DFT results

Calculations on O at the B position (O$_{B}$) in rhombohedral ThB$_{2}$C (R$\bar{3}$m) (1 in 12) with DFT (PBEsol) yield a near-Fermi-level density of states (DOS, window half-width ≈ 0.4 eV) of 0.283 states/eV per atom.

Calculations on a neutral Fe-on-Hf antisite in C15 HfFe2 (Fd-3m) (24-atom cell) with DFT (PBE) yield a near-Fermi-level density of states (DOS, window half-width ≈ 0.4 eV) of 0.835 states/eV per atom, a spin polarisation near the Fermi level of -9.72 %, a total spin magnetic moment of the cell of 30.02 μB and a largest atomic spin magnetic moment of 2.847 μB.

Calculations on a sheet of TiSnSSe3 (Pm) (2 layers) with PBE+D3(BJ) yield a cleavage energy E$_{cl}$ of 0.4 J/m^2.

With LDA+SOC, we obtain for a sheet of HfSeTe (P3m1) (1 layer) a near-Fermi-level density of states (DOS, window half-width ≈ 0.2 eV) of 0.238 states/eV per atom.

With DFT (PBEsol), we obtain for monoclinic ScInGa$_{2}$N$_{4}$ (scandium indium gallium nitride) (P2/m) an avg. distance from Ga to its 6 NNs of 2.149 Å.

With HSE06+D3(BJ), we obtain for Ge at the Al position (Ge$_{Al}$) (site 2 of 4) in trigonal Al$_{4}$Te$_{2}$SeS (P3m1) (1 in 16) (remark: doubtful) a total spin magnetic moment of the cell of 0.500 μB and a largest atomic spin magnetic moment of 0.014 μB.

With DFT (PBE), we obtain for the neutral O vacancy (V$_{O}$) (site 1 of 4) in trigonal CdZn$_{3}$O$_{4}$ (cadmium zinc oxide) (P3m1) (32-atom cell) a computed max. energy gap near E$_{F}$ of 0.456 eV and a computed highest occupied to lowest unoccupied eigenvalue gap of 0.456 eV. Experimentally, CdZn3O4 (alloy, P63mc) has a band gap of 2.46 eV (film, near-band-edge luminescence).

Calculations on rock-salt zirconium mononitride with DFT (LDA) yield a near-Fermi-level density of states (DOS, window half-width ≈ 0.4 eV) of 0.317 states/eV per atom.

Calculations on a neutral Si vacancy (6-fold site) in SnSi3O8 (Immm) (36-atom cell, from the pure elements) with MACE-MPA-0 (machine-learned potential) yield a formation enthalpy of 13.0 eV.

With DFT (r2SCAN), we obtain for hexagonal MoN (molybdenum mononitride) (P6$_{3}$/mmc) a near-Fermi-level density of states (DOS, window half-width ≈ 0.2 eV) of 0.349 states/eV per atom.

With PBE+D3(BJ), we obtain for a two-dimensional (2D) nanosheet of monoclinic TiZrN$_{2}$Cl$_{2}$ (P2/m) (1 layer) a mean nearest-neighbour (NN) spacing of 2.231 Å, an out-of-plane distance between the outermost atoms of 6.147 Å, a lattice parameter along the a axis of 3.489 Å and a lattice constant b of 6.023 Å.

With HSE06@PBE, we obtain for cubic MgZnAl$_{4}$O$_{8}$ (magnesium zinc aluminum oxide) (F$\bar{4}$3m) a computed energy gap of 6.4 eV.

Calculations on the (11$\bar{2}$0) face of trigonal NbTiCN (P3m1) (8.9 Å film) with vdW-DF-cx (remark: doubtful: it includes the strain energy of another functional's geometry) yield a surface energy per unit area of 3.0 J/m^2.

With DFT (PBEsol), we obtain for a (001) surface slab of NiH (nickel monohydride) (about 11 Å thick, with V for the outermost Ni) a near-Fermi-level density of states (DOS, window half-width ≈ 0.2 eV) of 0.608 states/eV per atom.

Calculations on the (110) face of tetragonal ThSiO$_{4}$ (thorium orthosilicate) (I4$_{1}$/amd) (12.6 Å film) with HSEsol yield a conduction band minimum below the vacuum level of 2.3 eV.

With rev-vdW-DF2, we obtain for a two-dimensional (2D) nanosheet of α-lead monoxide (2 layers) an ionization energy of 4.5 eV.

With DFT (LDA), we obtain for monoclinic MoS$_{2}$ (molybdenum(IV) sulfide) (Cm) a V/N of 17 Å³/atom. As measured, MoS2 (R3m) has a volume of 17.68 Å³/atom (diffraction).

Calculations on the (100) surface of NbW (Cmmm) (6.4 Å film) with MACE-MPA-0 (machine-learned potential) yield a surface energy per unit area of 3.0 J/m^2.

Calculations on TaFe (Pm-3m) with PET-OMat-S (machine-learned potential) yield a V/N of 14 Å³/atom.

Calculations on tetragonal Ca$_{3}$BaF$_{4}$Cl$_{4}$ (I4mm) with DFT (r2SCAN) yield a Hill shear modulus of 21.47 GPa, a Young's modulus E in the Hill approximation of 56.27 GPa, a highest Gamma-point phonon wavenumber of the calculated cell of 367.6 cm-1, a ΔH$_{mix}$ relative to CaFCl (P4/nmm) and BaFCl (P4/nmm) of 44.01 meV atom⁻¹, a ν$_{H}$ of 0.310 and a polycrystalline longitudinal sound velocity of 4.743 km/s.

With SevenNet-0+D3(BJ) (machine-learned potential), we obtain for the (100) face of tetragonal NbPO$_{5}$ (niobium oxide phosphate) (P4/nmm) (12.9 Å film) a surface energy per unit area of 1.3 J/m^2.

With DFT (LDA), we obtain for tetragonal Zr$_{3}$Si$_{2}$ (zirconium silicide) (P4/mbm) a V/N of 18 Å³/atom.

With DFT (PBE), we obtain for the (11$\bar{2}$0) face of hexagonal intermetallic Na$_{3}$Li$_{3}$Bi$_{2}$ (P$\bar{6}$m2) (10.4 Å film) a mean nearest-neighbour (NN) spacing of 2.951 Å, a separation of the film's two opposite outermost atomic planes of 8.882 Å and a minimum interatomic distance of 2.762 Å.

With DFT (PBE), we obtain for the neutral Ge vacancy (V$_{Ge}$) (site 1 of 6) in monoclinic Sc$_{5}$Ta$_{5}$Ge$_{6}$ (scandium tantalum germanide) (Pm) (32-atom cell) a near-Fermi-level density of states (DOS, window half-width ≈ 0.4 eV) of 0.684 states/eV per atom.

With DFT (r2SCAN), we obtain for tetragonal In (indium metal) (I4/mmm) a near-Fermi-level density of states (DOS, window half-width ≈ 0.2 eV) of 0.424 states/eV per atom and an average band velocity magnitude at E$_{F}$ of 15.76 10⁵ m/s.

Calculations on monoclinic Ba$_{2}$BiPbO$_{6}$ (barium bismuth lead oxide) (C2/m) with DFT (r2SCAN) yield a crystallographic density D$_{x}$ of 8.073 g/cm³, a mean nearest-neighbour (NN) spacing of 2.285 Å, a lattice parameter along the a axis of 10.59 Å, a lattice constant b of 6.107 Å, a cell parameter along the c axis of 6.146 Å and an interaxial angle β in the conventional cell of 125.5 degrees.

Calculations on monoclinic Cu$_{3}$In$_{2}$AlO$_{6}$ (copper indium aluminum oxide) (C2/m) with DFT (PBEsol) yield a V/N of 12 Å³/atom.

Calculations on Ag substituting for Ir in RuIr (R-3m) (1 in 16) with DFT (PBE) yield a near-Fermi-level density of states (DOS, window half-width ≈ 0.4 eV) of 1.009 states/eV per atom.

With DFT (PBEsol), we obtain for the (11$\bar{2}$0) face of rhombohedral intermetallic Mg$_{4}$GaBi (R$\bar{3}$m) (7.0 Å film) a surface energy per unit area of 0.7 J/m^2.

With DFT (PBE), we obtain for Bi at the Hf position (Bi$_{Hf}$) (site 5 of 5) in rhombohedral Hf$_{5}$ZrTiN$_{7}$ (hafnium zirconium titanium nitride) (R3m) (6.67% Bi) a near-Fermi-level density of states (DOS, window half-width ≈ 0.4 eV) of 0.329 states/eV per atom.

With vdW-DF-cx, we obtain for orthorhombic PtNiGe$_{2}$ (platinum nickel germanide) (Pmn2$_{1}$) a near-Fermi-level density of states (DOS, window half-width ≈ 0.4 eV) of 0.320 states/eV per atom.

With DFT (PBEsol), we obtain for the neutral O vacancy (V$_{O}$) (site 1 of 4) in tetragonal Hf$_{3}$ZrO$_{8}$ (hafnium zirconium oxide) (P$\bar{4}$m2) (48-atom cell, from the pure elements) a formation enthalpy of 6.0 eV.